DFT results

## tetragonal Ge2ZrTiO6 [I4mm]
LDA results
remark: without LO-TO splitting
highest phonon wavenumber at q = 0 (without LO–TO splitting): 856 cm-1

## rhombohedral Li5NCl2 [R-3m], +0.75% strain applied along the [1-100] axis
r2SCAN results
remark: without LO-TO splitting
highest phonon wavenumber at q = 0 (without LO–TO splitting): 668 cm-1

## wurtzite GaN, biaxially strained by +1.2% in the (11-20) plane
PBE results
remark: without LO-TO splitting
highest phonon wavenumber at q = 0 (without LO–TO splitting): 635 cm-1
experiment: unstrained GaN (P63mc): highest zone-centre phonon = 692 cm⁻¹ (300 K, inelastic x-ray scattering)

## monoclinic Zn3HgSe2Te2 [Pm]
MACE-MPA-0 (machine-learned potential) results
remark: without LO-TO splitting
highest phonon wavenumber at q = 0 (without LO–TO splitting): 194 cm-1

## orthorhombic SnSeO4 [Pnma]
PBEsol results
remark: without LO-TO splitting
highest phonon wavenumber at q = 0 (without LO–TO splitting): 883 cm-1

## SnGeO4 [Cmmm], -3% uniaxial strain along [001]
rigid-ion Morse (force field) results
remark: without LO-TO splitting
highest phonon wavenumber at q = 0 (without LO–TO splitting): 926 cm-1

## monoclinic LaYSi2O7 [C2]
PBEsol results
remark: without LO-TO splitting
highest phonon wavenumber at q = 0 (without LO–TO splitting): 994 cm-1

## trigonal AlBNP [P3m1], biaxially strained by -2% in the (0001) plane
LDA results
remark: without LO-TO splitting
highest phonon wavenumber at q = 0 (without LO–TO splitting): 889 cm-1

## tetragonal W3Ta3N4 [P4mm]
PBEsol results
remark: without LO-TO splitting
highest phonon wavenumber at q = 0 (without LO–TO splitting): 609 cm-1

## orthorhombic AuFeSi2 [Pmn2_1]
PET-OMat-S (machine-learned potential) results
remark: without LO-TO splitting
highest phonon wavenumber at q = 0 (without LO–TO splitting): 431 cm-1

## RuPt [P4/mmm], +0.8% biaxial strain in the (001) plane
PET-OMAD-S (machine-learned potential) results
remark: without LO-TO splitting
highest phonon wavenumber at q = 0 (without LO–TO splitting): 202 cm-1

## fluorite-type CoSi2 [Fm-3m]
r2SCAN results
remark: without LO-TO splitting
highest phonon wavenumber at q = 0 (without LO–TO splitting): 350 cm-1

## rhombohedral Zr3Hf2C5 [R-3m]
PET-OMat-S (machine-learned potential) results
remark: without LO-TO splitting
highest phonon wavenumber at q = 0 (without LO–TO splitting): 664 cm-1

## monoclinic Pt3IrGe2Si2 [Pm]
MACE-MPA-0 (machine-learned potential) results
remark: without LO-TO splitting
highest phonon wavenumber at q = 0 (without LO–TO splitting): 364 cm-1

## monoclinic BaPI [Cc], biaxially strained by +0.8% in the (010) plane
PBE results
remark: without LO-TO splitting
highest phonon wavenumber at q = 0 (without LO–TO splitting): 197 cm-1

## AsTe [Fm-3m], +1.6% uniaxial strain along [111]
PBE results
remark: without LO-TO splitting
highest phonon wavenumber at q = 0 (without LO–TO splitting): 135 cm-1

## In2AlN2As [Imm2]
PET-MAD-S 1.6 (machine-learned potential) results
remark: without LO-TO splitting
highest phonon wavenumber at q = 0 (without LO–TO splitting): 661 cm-1

## GaAlNP [P3m1], at 3 GPa
PET-OMat-S (machine-learned potential) results
remark: without LO-TO splitting
highest phonon wavenumber at q = 0 (without LO–TO splitting): 693 cm-1

## In2Al2AsSb3 [Pmm2], +1.6% biaxial strain in the (100) plane, other dimensions held
PBEsol results
remark: without LO-TO splitting
highest phonon wavenumber at q = 0 (without LO–TO splitting): 312 cm-1

## tetragonal Sn3Ge [P-4m2], biaxially strained by -0.8% in the (001) plane
GFN1-xTB (tight binding) results
remark: without LO-TO splitting
highest phonon wavenumber at q = 0 (without LO–TO splitting): 222 cm-1

## ZrSiC2 [P3m1], -1% biaxial strain in the (0001) plane
MACE-MPA-0 (machine-learned potential) results
remark: without LO-TO splitting
highest phonon wavenumber at q = 0 (without LO–TO splitting): 712 cm-1

## tetragonal VPtLa2O6 [P4/mmm]
MACE-MPA-0 (machine-learned potential) results
remark: without LO-TO splitting
highest phonon wavenumber at q = 0 (without LO–TO splitting): 648 cm-1

## CoPdGeSi [Pmn21]
MACE-MPA-0 (machine-learned potential) results
remark: without LO-TO splitting
highest phonon wavenumber at q = 0 (without LO–TO splitting): 364 cm-1

## rhombohedral In2SeS [R3m]
PBE+D3(BJ) results
remark: without LO-TO splitting
highest phonon wavenumber at q = 0 (without LO–TO splitting): 263 cm-1